First-principles data

ordered CoSb0.5As0.5 [P-6m2, no. 187]
functional: DFT-r2SCAN
majority-minus-minority spin polarisation of the current: 0.0 %
smallest principal value of the plasma frequency tensor: 4.21 eV
ω_p (maximum over directions): 5.93 eV
bulk resistivity times mean free path, ρ_0λ: 9.2 10⁻¹⁶ Ω m²
(ρλ)_min (best transport axis): 7.7 10⁻¹⁶ Ω m²
(ρλ)_max (worst axis): 15.1 10⁻¹⁶ Ω m²

La2Cd17 [R-3m, no. 166]
functional: DFT-r2SCAN
atomic volume: 22.8 Å3/atom
experiment: La2Cd17 (P63/mmc): volume 22.81 Å³/atom (diffraction)

Mg9Se8I2 [P-3m1]
functional: r2SCAN, of the electrons alone, at long wavelengths
birefringence Δn: 0.057
n: 2.329

inverse spinel Mg2TiO4 [Imma, no. 74]
functional: DD-r2SCANH
calculated energy band gap: 5.50 eV

NdTaO4 [Cmc21]
functional: DFT-r2SCAN
total (electronic + ionic) dielectric constant: 45.7
experiment: NdTaO4 (M-type fergusonite, I2/a, C2/c): static permittivity 18.7 (ceramic, 300 K, infrared reflectivity fit)

H3PO2 [Cmc2_1, no. 36]
functional: r2SCAN+rVV10
formation energy: -1.02 eV/atom
experiment: H3PO2 (P21212): formation enthalpy -144.5 kcal/mol (relative to white phosphorus)

Li2Rh3B2 [Pbam]
functional: r2SCAN+rVV10
net spin moment: 0.00 μ_B/atom

TaCO4 [Cmmm]
functional: DFT-r2SCAN
optical permittivity ε_opt: 3.41